Computed values

Zn2TaN3 (Cmc21), (100) surface, thickness t = 9.7 Å by HISS → calculated band gap 4.0 eV; vs measured: Zn2TaN3 (alloy, P63mc): band gap = 2.4 eV (film, UV-Vis absorption)
SrCaAu2Ga2 (P-3m1), (11-20) surface, thickness t = 9.1 Å by HISS → calculated band gap 0.0 eV
PdTl2F6 (Fm-3m) by HSE → calculated band gap 3.7 eV
BaAlSnH (P3m1), (11-20) surface, thickness t = 4.6 Å by DFT-LDA → calculated band gap 0.5 eV
HfZrIr2Sn2 (Pmn21) by SCAN → calculated band gap 0.0 eV
FeCo3Ni8 (P-31m), (10-10) surface, 7.4 Å film by HSEsol → calculated band gap 0.0 eV
Fe3AlGe (R-3m), (10-11) surface, thickness t = 12.6 Å by r²SCAN → calculated band gap 0.0 eV
ZrCo4Ge6 (I-42m), (001) surface, thickness t = 12.8 Å by DFT-LDA → calculated band gap 0.0 eV
BaPdCuSb2 (P4/nmm), (100) surface, thickness t = 9.3 Å by r²SCAN+SOC → calculated band gap 0.0 eV
Sn2Ge3S2Se3 (Cm) by GGA-PBEsol → calculated band gap 0.0 eV
MnNi4Ge6 (I-42m) by r²SCAN+rVV10 → calculated band gap 0.0 eV
Cr2Co2NiPt3 (Fmmm) by r²SCAN (remark: doubtful: the cell isn't fully relaxed) → calculated band gap 0.0 eV
TiRuO3 (P21/m), (100) surface, thickness t = 10.4 Å by GGA-PBEsol → calculated band gap 0.2 eV
InSbTe3 (Pnma), 2D sheet, 1L by HSE06+D3(BJ) → calculated band gap 1.2 eV
CoSe (R-3m), 2D sheet, 1L by HSE → calculated band gap 0.0 eV
VSn2S2Se4 (Cm), 2D sheet, 2-layer by r²SCAN+D3(BJ) → calculated band gap 0.0 eV
La4RuCuAu2 (Pmm2) by HSE → calculated band gap 0.0 eV
K2MgZrSe4 (P2/m) by WC → calculated band gap 0.8 eV
CsRbLa2O4 (P-6m2) by r²SCAN → calculated band gap 3.5 eV
TaNb2WS2O6 (Cm) by r²SCAN+D3(BJ) → calculated band gap 0.0 eV
TaWMo2 (Immm), (100) surface, thickness t = 11.1 Å by r²SCAN+SOC → calculated band gap 0.0 eV
MnO2 (I4/m), (110) surface, 6.9 Å film by HSE (remark: not the ground state) → calculated band gap 1.6 eV; vs measured: bulk MnO2 (α, I4/m): band gap = 1.3 eV
KP (P212121), (100) surface, thickness t = 6.0 Å by HSE → calculated band gap 1.4 eV
Ce2S3, (001) film, about 8 Å thick by HSE (remark: doubtful) → calculated band gap 1.9 eV
SnGe4S2Se3 (R3m), (11-20) surface, thickness t = 7.8 Å by HSE (remark: doubtful: the cells may differ in a second way, such as a distortion that only some of them made, so their differences needn't come from the stated change) → calculated band gap 1.3 eV
ScNbGe (P4/nmm) by PBEsol+DMFT → calculated band gap 0.0 eV
Zr2FeIn, (110) film, about 9 Å thick (on the ordered crystal's own axes) by r²SCAN → calculated band gap 0.0 eV
YHfPt4Ga2 (P-6m2), (11-20) surface, 10.7 Å film by HISS → calculated band gap 0.0 eV
anticotunnite Mg2Si, (010) surface, thickness t = 4.2 Å by HSE → calculated band gap 0.5 eV; vs measured: bulk Mg2Si (cubic, Fm-3m): band gap = 0.77 eV
ScAuAg (I4mm), (110) surface, thickness t = 9.9 Å by HSE → calculated band gap 0.0 eV
Ta3NbP4 (Cm) by mTASK → calculated band gap 0.0 eV
Hf2CrN3 (Immm), (001) surface, 18.4 Å film by r²SCAN → calculated band gap 0.0 eV